Calculated properties

We ran DFT-HSE06 on monoclinic Ag₃Al₂GaO₆ in C2/m, no. 12 and found that its calculated band gap Eg is 2.61 eV.

When cubic Br₆Rb₂S in Fm3̄m, no. 225 is calculated with v2-sregTM, the calculated band gap Eg is 1.72 eV.

When BBr3 in P63/m (at 3 GPa) is calculated with HSE06+D3, the calculated band gap Eg is 4.58 eV.

When monoclinic Mo₃SSe₃Te₂ in Cm, no. 8 is calculated with rVV10, the calculated band gap Eg is 0.71 eV.

We ran DFT-HSE06 on Ta2WAl in Fm-3m and found that its calculated band gap Eg is 0.00 eV.

We ran HISS on α-krypton difluoride in I4/mmm, no. 139 (under an applied pressure of 4 GPa) and found that its calculated band gap Eg is 6.04 eV.

We ran PBE0 on orthorhombic bismuth phosphate in Cmcm, no. 63 (under an applied pressure of 6 GPa) and found that its calculated band gap Eg is 5.94 eV. In the lab, BiPO4 (phase not stated) at ambient pressure shows a band gap of 4.2 eV (approximate value).

We ran ωB97X on monoclinic Hg₄Mg₂SSe₅ in Cm, no. 8 and found that its calculated band gap Eg is 5.36 eV.

We ran WC on hexagonal InPd₂Sr in P6₃/mmc, no. 194 and found that its calculated band gap Eg is 0.00 eV.

We ran GW (G0W0 from PBEsol) on trigonal Bi₄GeTe₇ in P3̄m1, no. 164 (-0.8% strain applied along the [112̄0] axis) and found that its calculated band gap Eg is 0.81 eV. When unstrained Bi4GeTe7 (P-3m1) is measured, the band gap is 0.21 eV (electrical resistivity).

When rhombohedral molybdenum disulphide (+2% strain applied along the [0001] axis) is calculated with DSH, the calculated band gap Eg is 1.60 eV.

When rhombohedral AuF₆Na in R3̄, no. 148 is calculated with r²SCAN+D3(BJ)-ATM, the calculated band gap Eg is 2.62 eV.

When tetragonal Cu₄ScTiZr₆ in I4mm, no. 107 (+2.4% equibiaxial strain in (001), other strain components zero) is calculated with DFT-HSE06, the calculated band gap Eg is 0.00 eV.

When KLiZnSe2 in I-4m2 (on the lattice of KLiZnS2) is calculated with PBE0, the calculated band gap Eg is 3.93 eV.

When InAlMo2O8 in P-3m1 (-0.5% biaxial strain in the (0001) plane) is calculated with DD-r²SCANH, the calculated band gap Eg is 5.19 eV.

We ran PBEsol+D3 on cubic AsBi₃In₄ in P4̄3m, no. 215 and found that its calculated band gap Eg is 0.00 eV.

When Au2CuIn in I4/mmm is calculated with DFT-r2SCAN, the calculated band gap Eg is 0.00 eV.

When Ta4C in I41/amd (on the lattice of V4C) is calculated with AM05, the calculated band gap Eg is 0.00 eV.

We ran DFT-HSE06 on Al3GaN4 in P-43m and found that its calculated band gap Eg is 4.66 eV. Measurements on Al0.75Ga0.25N (alloy, wurtzite, P63mc) find a band gap of 5.25 eV (film, 300 K, deep-UV photoluminescence).

When tetragonal Al₂CuPt in I4̄m2, no. 119 is calculated with MS-PBEl, the calculated band gap Eg is 0.00 eV.

We ran DFT (LDA) on trigonal Al₂As₃In₄Sb₃ in P3m1, no. 156 and found that its calculated band gap Eg is 0.00 eV.

When rhombohedral InLa₃S₆ in R3, no. 146 is calculated with SCAN+rVV10, the calculated band gap Eg is 2.34 eV.

We ran HISS on hexagonal B₂Ba₃O₁₂Ti₃ in P6̄2m, no. 189 (biaxial ε∥ = +1.6%, (0001) plane) and found that its calculated band gap Eg is 4.50 eV.

We ran DFT-r2SCAN on rhombohedral Al₅AsP₂Sb₂ in R3m, no. 160 and found that its calculated band gap Eg is 0.68 eV.